| Formula | Symmetry | System | observed | Theory | Remark | Result |
|---|---|---|---|---|---|---|
| Pt₃Pd₃Ge₂Si | P6̄, No. 174 | - | - | DFT-PBEsol | - | volume 14.8 Å³/atom |
| H₂HgNCl | Pmma, No. 51 | -1% [010] uniaxial strain | - | evGW@r2SCAN | - | calculated smallest direct gap 5.606 eV |
| I₈BrCl₃ | P1, No. 1 | - | - | r2SCAN+D3(BJ) | - | hole mass (harmonic mean over directions) 2.343 m_e; highest zone-centre vibration of the computed cell 313.2 cm⁻¹; energy of mixing from I2Br and I2Cl in the P1 structure 4.065 meV/atom |
| Zn₂GeSiN₄ | I4̄, No. 82 | -3% biaxial strain parallel to (001), zero out-of-plane strain | - | DFT (LDA) | - | calculated smallest direct gap 3.287 eV |
| Ca₂ZrSnN₄ | P2/m, No. 10 | P = 6 GPa | - | MACE-MPA-0 (machine-learned potential) | without LO-TO splitting | highest zone-center phonon 589 cm-1 |
| NaRb2TlF6 | R-3 | - | - | r2SCAN+rVV10 | - | calculated band gap 4.42 eV |
| Al₂S₂IBr | Cm, No. 8 | +2.4% shear deformation between [010] and [100] | - | rev-vdW-DF2 | - | energy relative to the unstrained cell 0.423 meV/atom; shear stress 0.200 GPa |
| Ca₆Se₃O₂ | C2/m, No. 12 | - | - | DFT-r2SCAN | - | volume 22.7 Å³/atom |
| CaZnGe | P4/nmm, No. 129 | - | - | PET-MAD-S 1.6 (machine-learned potential) | - | formation energy -0.58 eV/atom |
| Nb5Ni | P4/mmm | - | - | AM05 | without LO-TO splitting | highest zone-center phonon 235 cm-1 |
| beta-mercury sulfide | F4̄3m, No. 216 | (001) in-plane biaxial strain of +2% | unstrained HgS (F-43m): volume 25.05 Å³/atom (diffraction) | Stillinger-Weber (force field) | - | volume 25.5 Å³/atom |
| RuCo₂NiSi₈ | P4/mmm, No. 123 | - | - | DFT-PBEsol | - | formation energy -0.50 eV/atom |
| Sr2Cu2MgO2S2 | I4/mmm | - | - | DFT-PBEsol | - | volume 15.2 Å³/atom |
| In₃Al₂P₂As₃ | R3m, No. 160 | (0001) in-plane biaxial strain of -1% | - | DFT-PBEsol | without LO-TO splitting | highest zone-center phonon 430 cm-1 |
| ordered In₀.₄Al₀.₆N | R3m, No. 160 | P = 20 GPa | - | DFT-PBEsol | - | volume 11.2 Å³/atom |
| K2AcLaO4 | P2/m | - | - | MACE-MPA-0 (machine-learned potential) | - | volume 20.0 Å³/atom |